Simulation summary

crystal  space group  method  remark  bulk elastic modulus [GPa]  experiment
tetragonal CaTiV2O8  I-4m2, No. 119  PET-MAD-S 1.6 (machine-learned potential)  -  141  -
Li2SiSe3  Imm2  SevenNet-0 (machine-learned potential)  -  27  -
orthorhombic V6Mo3Al2Zn  Immm, No. 71  r²SCAN  -  194  -
tetragonal AgGaTe2  P-4m2, No. 115  r²SCAN  -  47  AgGaTe2 (I-42d): bulk modulus = 41.2 GPa (by x-ray diffraction under pressure, on a powder)
monoclinic Ag2AuCu2  Cm, No. 8  PET-OMAD-S (machine-learned potential)  -  139  -
tetragonal Hf4Cr  I4/m, No. 87  HSE  -  112  -
tetragonal SrCa3Cu2  P4mm, No. 99  PET-MAD-S 1.6 (machine-learned potential)  -  27  -
tetragonal Co2PtNi  I4/mmm, No. 139  GGA-PBEsol  -  243  -
rhombohedral Ba3WO6  R-3, No. 148  PET-OMat-S (machine-learned potential)  -  81  -
hexagonal Nb4N2SnS  P-6m2, No. 187  GGA-PBEsol  -  185  -
Fe2Sb2O7  C2/m  r²SCAN  not the ground state  83  -
ZrRh2Ag  P4/mmm  GGA-PBEsol  -  200  -
orthorhombic BaAgZn2Ga  Imm2, No. 44  GGA-PBEsol  -  55  -
tetragonal MgYCu2  P4/mmm, No. 123  GGA-PBEsol  -  72  -
ScIn2AlN4  P2/m  MACE-MPA-0 (machine-learned potential)  -  191  -
Y2ZnAl  P4/mmm  GGA-PBEsol  -  68  -
Cs2SrPb2Se4  C2/m  GGA-PBEsol  -  20  -
tetragonal AgHg2AlTe4  I-42m, No. 121  PET-OMat-S+D3(BJ) (machine-learned potential)  -  43  -
orthorhombic InB4N5  Imm2, No. 44  r²SCAN  -  306  -
trigonal SrSnSO6  P312, No. 149  SevenNet-l3i5+D3(BJ) (machine-learned potential)  -  108  -
rhombohedral In3GaS4  R3m, No. 160  HSE06+D3(BJ)  -  37  -
La3NiAg2  P4/mmm  GGA-PBEsol  -  61  -
Sr2MgAlIn2  Cm  GGA-PBEsol  -  39  -
Al4P2AsSb  Pmm2  GGA-PBEsol  -  73  -